PBE predicts that Nb2CN (P4/nmm) (-1.6% uniaxial strain along [001]) has a theoretical electronic band gap of 0.00 eV.

PBEsol gives columbite titanium dioxide an a-axis lattice constant of 4.539 angstrom, a cell parameter along the b axis of 5.497 angstrom, a c of 4.881 angstrom, a D<sub>calc</sub> of 4.356 g/cm³ and a mean distance to the closest neighbouring atom of 1.869 angstrom. When TiO2 (Pbcn) is measured, a = 4.531, b = 5.501, c = 4.906 Å (powder, on the paper's own axes) and the density is 4.33 g/cm³ (columbite TiO2-II).

SevenNet-l3i5 (machine-learned potential) predicts that LiAg<sub>2</sub>Tl (I4/mmm) has a lowest Γ-point phonon frequency excluding acoustic modes (imaginary reported as negative) of 61.99 1/cm.

PBE gives Cs<sub>4</sub>RhAgC<sub>4</sub> (P-3m1) a V/N of 30.5 Å^3/atom.

r²SCAN+rVV10 gives Ti<sub>8</sub>N<sub>5</sub> (P-4m2) a density of electronic states g(E) within roughly 0.4 eV on either side of the Fermi level of 0.547 states/eV per atom.

HSE06 gives Sc<sub>2</sub>AlGaO<sub>6</sub> (R3) ((0001) plane strained biaxially by +1.2%) a theoretical electronic band gap of 6.30 eV.

PBE gives MnFeCo<sub>2</sub>Ni<sub>4</sub> (Pmm2) ((010) plane strained biaxially by -0.5%) a distance from Fe to its farthest first-shell neighbor of 2.518 angstrom and an out-of-plane strain ε<sub>⊥</sub> for the (010) orientation of 0.596 %.

PET-OMat-S+D3(BJ) (machine-learned potential) predicts that Ag<sub>2</sub>CeAs<sub>2</sub> (P-3m1) ((10-10) plane strained biaxially by -1%) (remark: without LO-TO splitting) has a top zone-centre optical mode of 193 1/cm.

PBE gives Ba<sub>2</sub>Sb<sub>2</sub>O<sub>5</sub> (P2<sub>1</sub>/c) ((001) plane strained biaxially by +2%) an E<sub>strain</sub> of 5.168 meV/atom and an avg. in-plane stress (+ = tension) of 2.309 GPa.

PBEsol+U gives YTiO<sub>3</sub> (Pm-3m) a density of electronic states g(E) within roughly 0.2 eV on either side of the Fermi level of 0.395 states/eV per atom.

RPBE gives CsCl-type LiAg a bulk modulus B<sub>0</sub> of 35 GPa.

HSE06@PBE predicts that a two-dimensional structure of BiGe<sub>2</sub>SbS<sub>5</sub> (cell parameters taken from InGe<sub>2</sub>SbS<sub>5</sub>) (remark: doubtful) has an electron affinity (EA) of 4.54 eV.

PBE gives PtNi<sub>3</sub>GeSi<sub>3</sub> (Pm) ((001) plane strained biaxially by -2.4%) a distance from Si to its farthest first-shell neighbor of 2.668 angstrom and an out-of-plane strain ε<sub>⊥</sub> for the (001) orientation of 2.634 %.

PET-OMat-S+D3(BJ) (machine-learned potential) gives PbZnTe<sub>2</sub> (P-6m2) a V/N of 35.7 Å^3/atom.

EAM (force field) gives L10 NiCu (P4/mmm) (-2.4% biaxial strain in the (001) plane) an E<sub>strain</sub> of 8.626 meV/atom and an avg. in-plane stress (+ = tension) of -5.315 GPa.

PBE+D3(BJ) predicts that HfSnSe<sub>4</sub> (P-3m1) (remark: doubtful: the gap is so narrow that the bands may be inverted) has a conduction-band effective mass of 0.36 m_0.

LDA predicts that MgZnGe<sub>2</sub>O<sub>4</sub> (Cm) has a theoretical electronic band gap of 1.15 eV.

PBEsol gives SbNbO4 (Pnna) a lowest Γ-point phonon frequency excluding acoustic modes (imaginary reported as negative) of -38.27 1/cm, an average electronic part of the relative permittivity of 6.277 and a direction-averaged n(0) of 2.505. In the lab, SbNbO4 (stibiocolumbite, Pna21) shows a refractive index of 2.419 (at 589 nm, middle principal value, natural mineral, may contain Ta).

PBE predicts that MgZnCu (Imma) (uniaxial [100] strain of +2.4%) (remark: doubtful) has an E<sub>strain</sub> of 3.671 meV/atom.

r2SCAN gives thortveitite-type cadmium pyroarsenate a conduction-band effective mass of 0.29 m_0.

r2SCAN predicts that Ba2YInSe5 (Cmc21) (-0.5% biaxial strain in the (001) plane) has an a-axis lattice constant of 4.267 angstrom, a cell parameter along the b axis of 18.90 angstrom, a c of 13.50 angstrom, a D<sub>calc</sub> of 5.329 g/cm³, a mean distance to the closest neighbouring atom of 2.810 angstrom and a shortest Ba nearest-neighbour distance of 3.273 angstrom. Measurements on Ba2YInSe5 (Cmc21) find a = 4.252, b = 18.74, c = 13.271 Å (153 K, diffraction, on the paper's own axes).

PBE+D3(BJ) gives Hf<sub>4</sub>SSe<sub>5</sub>Te<sub>2</sub> (Pm) a mean bond length between the Hf site and its 6 nearest neighbours of 2.720 angstrom.

PBEsol gives zinc blende gallium antimonide a bulk modulus B<sub>0</sub> of 52 GPa. When it is measured, the bulk modulus is 57 GPa.

PBEsol gives ordered Sc<sub>0.6</sub>Al<sub>0.4</sub>N (Immm) (+4.5% shear deformation between [100] and [001]) a conduction-band effective mass of 0.35 m_0.